- Sb2SeTe2 [P2/m]: PET-OMat-S+D3(BJ) (machine-learned potential) G$_{VRH}$ 18.79 GPa, Young's modulus E in the Hill approximation 46.79 GPa, polycrystalline Poisson's ratio ν (Hill average) 0.245
- Ni2SiO4 [Fd-3m]: MACE-MPA-0 (machine-learned potential) G$_{VRH}$ 112.2 GPa, Young's modulus E in the Hill approximation 292.8 GPa, elastic tensor component C$_{11}$ 396.8 GPa, elastic tensor component C$_{12}$ 175.9 GPa, elastic tensor component C$_{44}$ 113.5 GPa, polycrystalline Poisson's ratio ν (Hill average) 0.304 [measured: shear modulus 106 GPa (spinel, single crystal, 298 K), C11 366 GPa (single crystal, 293 K, Brillouin spectroscopy), C12 155 GPa (spinel, single crystal, 298 K), C44 106 GPa (single crystal, 293 K, Brillouin spectroscopy); Ni2SiO4 (olivine, Pnma): Poisson's ratio 0.29 (single crystal, 298 K, Hill average of single-crystal constants, Brillouin scattering)]
- Al$_7$In$_6$ [#166]: PET-MAD-S 1.6 (machine-learned potential) G$_{VRH}$ 10.01 GPa, Young's modulus E in the Hill approximation 28.37 GPa, elastic tensor component C$_{11}$ 76.42 GPa, elastic tensor component C$_{12}$ 54.69 GPa, elastic tensor component C$_{13}$ 44.72 GPa, elastic tensor component C$_{33}$ 73.55 GPa
- Fe$_2$Ca$_2$P$_2$CN [#74]: PET-OMat-S (machine-learned potential) G$_{VRH}$ 70.03 GPa, Young's modulus E in the Hill approximation 175.7 GPa, maximum phonon frequency at Γ (simulation cell) 941.9 1/cm, ΔH$_{mix}$ relative to CaFePN (P4/nmm) and CaFePC (P4/nmm) -1.964 meV atom⁻¹, polycrystalline Poisson's ratio ν (Hill average) 0.255, polycrystalline P-wave velocity 7.159 km/s
- PbSn$_2$NiSr [#44]: PET-OMat-S (machine-learned potential) G$_{VRH}$ 17.04 GPa, Young's modulus E in the Hill approximation 46.13 GPa, maximum phonon frequency at Γ (simulation cell) 204.9 1/cm, ΔH$_{mix}$ relative to SrNiPb$_3$ (I4mm) and SrNiSn$_3$ (I4mm) 11.34 meV atom⁻¹, polycrystalline Poisson's ratio ν (Hill average) 0.354, polycrystalline P-wave velocity 3.168 km/s
- TaYO$_4$ [#109]: SevenNet-0 (machine-learned potential) G$_{VRH}$ 61.28 GPa, Young's modulus E in the Hill approximation 164.2 GPa, elastic tensor component C$_{11}$ 344.0 GPa, elastic tensor component C$_{12}$ 16.02 GPa, elastic tensor component C$_{13}$ 120.2 GPa, elastic tensor component C$_{33}$ 357.6 GPa [measured: TaYO4 (P2/c): Young's modulus 182 GPa (film, nanoindentation)]
- ordered LaAl$_{0.25}$Ga$_{0.75}$O$_3$ [#2]: r2SCAN meta-GGA (remark: doubtful: this method may have relaxed the cell to another structure than the given one) G$_{VRH}$ 89.19 GPa, Young's modulus E in the Hill approximation 231.3 GPa, ΔH$_{mix}$ relative to LaGaO$_3$ (Pnma) and LaAlO$_3$ (Pnma) 4.166 meV atom⁻¹
- Rb3Ag3As2 [R-3m]: DFT (PBEsol) G$_{VRH}$ 10.08 GPa, Young's modulus E in the Hill approximation 26.52 GPa, elastic tensor component C$_{11}$ 39.45 GPa, elastic tensor component C$_{12}$ 12.43 GPa, elastic tensor component C$_{13}$ 17.10 GPa, elastic tensor component C$_{33}$ 45.29 GPa
- GeSi$_3$C$_3$Sn [#156]: PET-OMAD-S (machine-learned potential) G$_{VRH}$ 78.65 GPa, Young's modulus E in the Hill approximation 198.3 GPa, elastic tensor component C$_{11}$ 226.4 GPa, elastic tensor component C$_{12}$ 84.72 GPa, elastic tensor component C$_{13}$ 80.84 GPa, elastic tensor component C$_{33}$ 309.8 GPa
- GaPt$_2$Ti [#194]: PET-OMat-S (machine-learned potential) G$_{VRH}$ 46.33 GPa, Young's modulus E in the Hill approximation 127.9 GPa, elastic tensor component C$_{11}$ 269.3 GPa, elastic tensor component C$_{12}$ 144.3 GPa, elastic tensor component C$_{13}$ 122.7 GPa, elastic tensor component C$_{33}$ 291.4 GPa
- V3SiC [Cmcm]: PET-MAD-S 1.6 (machine-learned potential) G$_{VRH}$ 128.9 GPa, Young's modulus E in the Hill approximation 320.8 GPa, polycrystalline Poisson's ratio ν (Hill average) 0.244, polycrystalline P-wave velocity 8.265 km/s, shear sound speed (polycrystalline) 4.811 km/s, Debye temperature derived from elastic moduli 704.0 K
- PtPdNi2Si3Ge [Pm]: MACE-MPA-0 (machine-learned potential) G$_{VRH}$ 67.06 GPa, Young's modulus E in the Hill approximation 176.1 GPa, maximum phonon frequency at Γ (simulation cell) 373.1 1/cm, ΔH$_{mix}$ relative to PtPdNi$_2$Ge$_4$ (Pm) and PtPdNi$_2$Si$_4$ (Pm) -2.518 meV atom⁻¹, polycrystalline Poisson's ratio ν (Hill average) 0.313, polycrystalline P-wave velocity 5.352 km/s
- BaSr3Sn2Te6 [P1]: PET-MAD-S 1.6 (machine-learned potential) G$_{VRH}$ 19.59 GPa, Young's modulus E in the Hill approximation 48.36 GPa, maximum phonon frequency at Γ (simulation cell) 141.1 1/cm, ΔH$_{mix}$ relative to Ba$_2$SnTe$_3$ (C2/c) and Sr$_2$SnTe$_3$ (C2/c) 6.748 meV atom⁻¹, polycrystalline Poisson's ratio ν (Hill average) 0.234, polycrystalline P-wave velocity 3.288 km/s
- Al$_5$Cu$_3$NiCo [#99]: PET-OMat-S (machine-learned potential) G$_{VRH}$ 51.71 GPa, Young's modulus E in the Hill approximation 137.5 GPa, elastic tensor component C$_{11}$ 162.7 GPa, elastic tensor component C$_{12}$ 124.2 GPa, elastic tensor component C$_{13}$ 119.8 GPa, elastic tensor component C$_{33}$ 157.4 GPa
- CuAg$_3$ [#166]: EAM (force field) G$_{VRH}$ 34.27 GPa, Young's modulus E in the Hill approximation 93.48 GPa, elastic tensor component C$_{11}$ 173.0 GPa, elastic tensor component C$_{12}$ 89.84 GPa, elastic tensor component C$_{13}$ 80.60 GPa, elastic tensor component C$_{33}$ 183.5 GPa
- EuCa$_3$Ge$_2$As$_4$ [#8]: MACE-MPA-0 (machine-learned potential) G$_{VRH}$ 21.79 GPa, Young's modulus E in the Hill approximation 56.52 GPa, maximum phonon frequency at Γ (simulation cell) 207.1 1/cm, ΔH$_{mix}$ relative to Ca$_2$GeAs$_2$ (Cmc21) and Eu$_2$GeAs$_2$ (Cmc21) -0.472 meV atom⁻¹, polycrystalline Poisson's ratio ν (Hill average) 0.297, polycrystalline P-wave velocity 3.978 km/s
- BiZnSrSb [#139]: PET-OMat-S (machine-learned potential) G$_{VRH}$ 19.24 GPa, Young's modulus E in the Hill approximation 49.35 GPa, elastic tensor component C$_{11}$ 72.54 GPa, elastic tensor component C$_{12}$ 31.74 GPa, elastic tensor component C$_{13}$ 25.88 GPa, elastic tensor component C$_{33}$ 42.82 GPa
- Ca$_2$Ge$_3$O$_8$ [#12]: DFT (PBEsol) G$_{VRH}$ 61.68 GPa, Young's modulus E in the Hill approximation 161.5 GPa, polycrystalline Poisson's ratio ν (Hill average) 0.309, polycrystalline P-wave velocity 6.913 km/s, shear sound speed (polycrystalline) 3.633 km/s
- Sb$_3$Te$_2$Se$_2$ [#12]: MACE-MPA-0 (machine-learned potential) G$_{VRH}$ 10.76 GPa, Young's modulus E in the Hill approximation 26.40 GPa, polycrystalline Poisson's ratio ν (Hill average) 0.226
- HfV3In2C2 [P3m1]: PET-MAD-S 1.6 (machine-learned potential) G$_{VRH}$ 87.10 GPa, Young's modulus E in the Hill approximation 213.8 GPa, elastic tensor component C$_{11}$ 246.9 GPa, elastic tensor component C$_{12}$ 74.02 GPa, elastic tensor component C$_{13}$ 75.03 GPa, elastic tensor component C$_{33}$ 235.2 GPa
- Al$_2$GaB$_2$N$_5$ [#44]: PET-MAD-S 1.6 (machine-learned potential) G$_{VRH}$ 168.3 GPa, Young's modulus E in the Hill approximation 413.2 GPa, polycrystalline Poisson's ratio ν (Hill average) 0.228, empirically predicted hardness H$_V$ 25.41 GPa, polycrystalline P-wave velocity 10.70 km/s, shear sound speed (polycrystalline) 6.353 km/s
- AgPdCaSi$_2$ [#119]: PET-OMAD-S (machine-learned potential) G$_{VRH}$ 41.95 GPa, Young's modulus E in the Hill approximation 110.3 GPa, elastic tensor component C$_{11}$ 149.4 GPa, elastic tensor component C$_{12}$ 53.11 GPa, elastic tensor component C$_{13}$ 83.64 GPa, elastic tensor component C$_{33}$ 161.9 GPa
- AuAgNb$_{10}$ [#12]: PET-MAD-S 1.6 (machine-learned potential) G$_{VRH}$ 41.87 GPa, Young's modulus E in the Hill approximation 114.6 GPa, maximum phonon frequency at Γ (simulation cell) 208.2 1/cm, ΔH$_{mix}$ relative to Nb$_5$Ag (Cmmm) and Nb$_5$Au (Cmmm) -2.748 meV atom⁻¹, polycrystalline Poisson's ratio ν (Hill average) 0.369, polycrystalline P-wave velocity 4.602 km/s
- PdY$_2$Se [#166]: SevenNet-l3i5 (machine-learned potential) G$_{VRH}$ 15.11 GPa, Young's modulus E in the Hill approximation 41.65 GPa, elastic tensor component C$_{11}$ 81.74 GPa, elastic tensor component C$_{12}$ 45.12 GPa, elastic tensor component C$_{13}$ 50.15 GPa, elastic tensor component C$_{33}$ 63.41 GPa